Simulation summary

DFT (r2SCAN) predicts that ScN [P63mc] (on the lattice of GaN) (remark: without LO-TO splitting) has a top zone-centre optical mode of 748 cm⁻¹. Experiment gives ScN (Fm-3m) a highest zone-centre phonon of 340.7 cm⁻¹ (film, spectroscopic ellipsometry).
SevenNet-l3i5 (machine-learned potential) gives a two-dimensional structure of SnSeTe (constrained to the WSeTe lattice) (remark: without LO-TO splitting) a top zone-centre optical mode of 161 cm⁻¹.
DFT (PBEsol) predicts that Ba2AsTaO6 [Pmm2] (remark: without LO-TO splitting) has a top zone-centre optical mode of 691 cm⁻¹.
DFT (PBEsol) gives trigonal MgZnSe2 [#156] (+2.25% strain along [0001], no Poisson relaxation) (remark: without LO-TO splitting) a top zone-centre optical mode of 281 cm⁻¹.
PET-OMAD-S (machine-learned potential) gives LiCaAgAl [F-43m] (remark: without LO-TO splitting) a top zone-centre optical mode of 312 cm⁻¹.
PET-MAD-S 1.6 (machine-learned potential) predicts that LuNi2Si2 [I4/mmm] (-1% biaxial strain in the (001) plane) (remark: without LO-TO splitting) has a top zone-centre optical mode of 397 cm⁻¹.
PET-MAD-S 1.6 (machine-learned potential) predicts that a two-dimensional structure of ReSSe (remark: without LO-TO splitting) has a top zone-centre optical mode of 331 cm⁻¹.
DFT (PBEsol) gives RbCaF3 [Pm-3m] (remark: without LO-TO splitting) a top zone-centre optical mode of 400 cm⁻¹.
DFT (LDA) gives orthorhombic TiSi [#65] (remark: without LO-TO splitting) a top zone-centre optical mode of 370 cm⁻¹.
SevenNet-l3i5 (machine-learned potential) predicts that orthorhombic SrCaZr2O6 [#44] (remark: without LO-TO splitting) has a top zone-centre optical mode of 767 cm⁻¹.
PET-OMat-S (machine-learned potential) predicts that trigonal CoRu2Si6 [#164] (remark: without LO-TO splitting) has a top zone-centre optical mode of 339 cm⁻¹.
DFT (PBEsol) gives rhombohedral InAlPAs [#160] (-1.5% (0001) biaxial strain) (remark: without LO-TO splitting) a top zone-centre optical mode of 394 cm⁻¹.
SevenNet-0 (machine-learned potential) predicts that hexagonal NaPt3C [#191] (remark: without LO-TO splitting) has a top zone-centre optical mode of 483 cm⁻¹.
DFT (PBE) gives monoclinic InGa5P6 [#8] (+3% (001) biaxial strain) (remark: without LO-TO splitting) a top zone-centre optical mode of 347 cm⁻¹.
PBE+D3(BJ) predicts that trigonal ZrSe2 [#164] (remark: without LO-TO splitting) has a top zone-centre optical mode of 249 cm⁻¹.
PET-OMAD-S (machine-learned potential) gives cubic Cd4Te3Se [#215] (+1.5% (111) biaxial strain) (remark: without LO-TO splitting) a top zone-centre optical mode of 160 cm⁻¹.
DFT (PBEsol) gives trigonal CdSiCS [#156] (-0.5% [0001] uniaxial strain) (remark: without LO-TO splitting) a top zone-centre optical mode of 647 cm⁻¹.
PET-OMat-S (machine-learned potential) gives tetragonal Ti2MnFe [#123] (remark: without LO-TO splitting) a top zone-centre optical mode of 335 cm⁻¹.
DFT (PBE) predicts that tetragonal TaVC2 [#123] (remark: without LO-TO splitting) has a top zone-centre optical mode of 673 cm⁻¹.
PBEsol+D3 gives InTe [Fm-3m] (at 2 GPa) (remark: without LO-TO splitting) a top zone-centre optical mode of 104 cm⁻¹.
GFN1-xTB (tight binding) gives rhombohedral In5PAs4 [#160] (remark: without LO-TO splitting) a top zone-centre optical mode of 336 cm⁻¹.
MACE-MPA-0 (machine-learned potential) gives orthorhombic MnNiAs [#25] (remark: without LO-TO splitting) a top zone-centre optical mode of 254 cm⁻¹.
DFT (PBEsol) gives HfTiO4 [Pmc21] (-1.5% biaxial strain in the (100) plane) (remark: without LO-TO splitting) a top zone-centre optical mode of 972 cm⁻¹.
rVV10 gives hexagonal SbNbSe4 [#187] (remark: without LO-TO splitting) a top zone-centre optical mode of 247 cm⁻¹.